monoclinic Ca2MgCu2 (#15), (3 1 -1) facet by r²SCAN => surface energy 0.8 J/m2
Pd5Si2 (C2/c), (311) surface by r²SCAN => work function 4.7 eV
B2 IrAl (Pm-3m) by r²SCAN => energy of formation -1.0 eV/atom; vs lab value: formation enthalpy -185 kJ/mol (give or take 0.018, by direct synthesis calorimetry)
monoclinic YPd6Cd5 (#10) by r²SCAN => density 10.14 g/cm³, energy above competing phases 13 meV/atom, cohesive energy 3.38 eV/atom, states at Fermi level 0.41 per eV per atom
tetragonal Al2GeS (#122) by HSE => volume 22 Å³/atom
Ir4ZnB3 (Pmmm), (001) surface by RPBE (remark: on (001), C next to Zn, H to Ir) => energy of CH4's fragments side by side in RPBE 0.46 eV
orthorhombic ScB3O6 (#72) by HSE => theoretical band gap 5.8 eV
rhombohedral Hf2AuAl3 (#166), (10-14) facet by r²SCAN => work function 4.3 eV
trigonal Zn3MnS4 (#156) by r2SCAN+rVV10 => largest atomic moment 4.08 μB, magnetisation 0.00 T, lead of parallel spins over the best other order -145 meV per magnetic atom
orthorhombic GdBiSe3 (#62) by r²SCAN => volume 27 Å³/atom
NiAs-type CuSn by r²SCAN => volume 19 Å³/atom; vs lab value: volume 19.33 Å³/atom (diffraction)
rhombohedral Bi2FeGaO6 (#146) by r²SCAN => largest atomic moment 3.83 μB, magnetisation 0.00 T, lead of parallel spins over the best other order -25 meV per magnetic atom
K2PdAs2 (Cmcm) by r2SCAN+rVV10 => bulk modulus 26 GPa
Tb2MgGa2 (P4/mbm) by r²SCAN => energy of formation -0.6 eV/atom
LaPt3 (Pm-3m), (221) surface by r²SCAN => surface energy 1.0 J/m2
tetragonal Ra2ErO3Cl (#129) by r²SCAN => energy of formation -3.2 eV/atom
orthorhombic Zr4InGe7 (#25) by r²SCAN => volume 19 Å³/atom
orthorhombic YGe2 (#65) by r²SCAN => net moment 0.0 μB/atom
triclinic Sr3Al3N5 (#2) by r²SCAN => density 4.26 g/cm³, energy above competing phases -3 meV/atom, cohesive energy 4.94 eV/atom
Ca3NBr3 (P21/m) by HSE => theoretical least direct gap 3.77 eV, theoretical band gap with spin-orbit coupling 3.76 eV
orthorhombic HfTaAs (#62) by r²SCAN => elongation of the equilibrium shape 1.01, flatness of the equilibrium shape 1.01, share of the equilibrium shape on its main form of face 32 %, mean surface energy of the equilibrium shape 1.901 J/m², formation energy of a 5 nm particle -0.524 eV per atom, sphericity of the equilibrium shape 0.94
orthorhombic Ca2CdAs2 (#36) by r²SCAN => energy of formation -1.1 eV/atom
AgCuInGaTe4 (I-4), interstitial Cl by r2SCAN+rVV10, against HSE06's band edges => defect's donor level, below the conduction-band bottom 0.79 eV, defect's acceptor level, above the valence-band top 0.43 eV, defect's deepest level, from the nearer band edge 0.43 eV
BaPd2In (Pmmn) by r²SCAN => volume 26 Å³/atom
tetragonal SrPd2Al9 (#141), (1 0 0) facet by r²SCAN => work function 3.6 eV
monoclinic NiCu4Al5 (#12), (0 1 0) facet, spin polarisation off by r²SCAN => work function 4.8 eV
calcite calcium carbonate by DD-RSH-CAM => theoretical band gap 10.0 eV
rhombohedral Ba2Sr(AsO4)2 (#166) by r²SCAN => theoretical least direct gap 5.34 eV
Cu3AsSe4 (I-42m) by r2SCAN+rVV10 => elongation of the equilibrium shape 1, flatness of the equilibrium shape 1.04, mean surface energy of the equilibrium shape 0.453 J/m², formation energy of a 5 nm particle -0.104 eV per atom, sphericity of the equilibrium shape 0.93
monoclinic Ca2Mn3O8 (#12) by r2SCAN+U+rVV10 (remark: the magnetic order is undecided) => net moment 0.7 μB/atom
Mn13Fe2 (P-421m) by r²SCAN => density 6.69 g/cm³, energy above competing phases 73 meV/atom, cohesive energy 3.35 eV/atom, states at Fermi level 0.52 per eV per atom
rhombohedral Mn3GaVSe8 (#160), (01-12) facet by r²SCAN => adsorption energy of whole CH4 in r2SCAN -0.06 eV